Simulation summary

Within SevenNet-l3i5 (machine-learned potential), Sc2TaAsO8 in Cmmm is found to have a frequency of the lowest Γ-point optical mode (negative values denote imaginary frequencies) of 75.82 cm⁻¹.
Within HSE, intermetallic SrNiAgZn2 in Cmcm is found to have a frequency of the lowest Γ-point optical mode (negative values denote imaginary frequencies) of 56.79 cm⁻¹.
the lead bismuth indium sulfide Pb2BiInS5 in Cmc21 was studied in PET-MAD-S 1.6 (machine-learned potential) (remark: doubtful: it relaxed to a cell whose proportions differ from the given one's by over 8%; without LO-TO splitting), where its maximum zone-center phonon frequency (no LO-TO splitting) equals 343 cm⁻¹.
the potassium silver chloride K3AgCl4 in Cmmm was studied in r²SCAN, where its D_calc equals 2.705 g/cm3, its mean nearest-neighbour distance equals 2.955 Å, its lattice constant a equals 8.562 Å, its lattice parameter b equals 12.13 Å, its unit-cell edge length c equals 4.337 Å and its Ag-site bond length averaged over the 6 nearest neighbours equals 2.897 Å.
Cd3ZnS4 in P-4m2 was studied in GGA-PBEsol, where its E_form equals -0.66 eV/atom.
Ti2Mo2Rh in I4/mmm was studied in GGA-PBEsol, where its DOS within ~0.2 eV of EF equals 0.471 states/eV per atom, its Voigt–Reuss–Hill shear modulus equals 97.68 GPa, its VRH-averaged elastic modulus E equals 255.0 GPa, its elastic tensor component C11 equals 367.2 GPa, its elastic tensor component C12 equals 157.6 GPa and its elastic tensor component C13 equals 135.9 GPa.
Within HSE, the cesium indium chloride Cs2InCl5 in I4mm is found to have an electron effective mass m* of 0.61 m₀.
Within mBEEF, ScSb3Se6 in R3m is found to have an electron effective mass m* of 0.25 m₀.
Ca4N2ClI in R-3m (+1.2% (11-20) biaxial strain) was studied in r²SCAN, where its calculated Eg^dir equals 2.785 eV.
Within HSEsol, intermetallic ZrAuAl in P63mc is found to have a calculated VBM–CBM gap of 0.00 eV.
Pd2Zn3 in R-3m was studied in MS-B86bl, where its mean atomic volume equals 14.1 Å^3/atom.
As measured, unstrained PtSi (Pnma) has a volume of 14.95 Å³/atom (diffraction). orthorhombic PtSi (-1.5% (100) biaxial strain) was studied in r²SCAN, where its mean atomic volume equals 14.9 Å^3/atom.
the silver aluminum telluride AgAlTe2 in Pmn21 (-1.6% (100) biaxial strain) was studied in PET-OMat-S (machine-learned potential), where its frequency of the lowest Γ-point optical mode (negative values denote imaginary frequencies) equals 20.46 cm⁻¹.
Within r²SCAN, the ytterbium nickel silicide YbNi2Si2 in I4/mmm (+0.75% (100) biaxial strain) is found to have a DOS within ~0.2 eV of EF of 1.341 states/eV per atom, a strain energy of 1.172 meV atom⁻¹ and an average in-plane stress (σxx + σyy)/2 (tensile > 0) of 1.758 GPa.
Within SCAN+rVV10, Ru3ZrSi2 in P-3m1 is found to have a DOS within ~0.4 eV of EF of 0.136 states/eV per atom and an E_mix (ref. RuSi and RuZr, both Pm-3m) of -9.904 meV atom⁻¹.
Within r2SCAN+D3(BJ)-ATM, the strontium ruthenium hydride Sr2RuH6 in Fm-3m (+2% (001) biaxial strain) is found to have a strain energy of 3.634 meV atom⁻¹ and an average in-plane stress (σxx + σyy)/2 (tensile > 0) of 2.363 GPa.